Ba2ZnMoO6 (Fm-3m): calculated and measured properties

Highest zone-center phonon (calculated without LO-TO splitting)
- lab: 785 cm⁻¹ (powder, Raman)
- calculated, r²SCAN: 779 cm⁻¹
- calculated, GGA-PBEsol: 776.9 cm⁻¹
- calculated, SevenNet-0 (machine-learned potential): 756.8 cm⁻¹
- calculated, MACE-MPA-0 (machine-learned potential): 735.2 cm⁻¹
- calculated, GGA-PBE: 737.9 cm⁻¹

Lattice constant a
- lab: 8.103 Å
- calculated, GGA-PBEsol: 8.065 Å
- calculated, GGA-PBE: 8.184 Å
- calculated, DFT-LDA: 7.996 Å
- calculated, r²SCAN: 8.117 Å
- calculated, HSE: 8.1 Å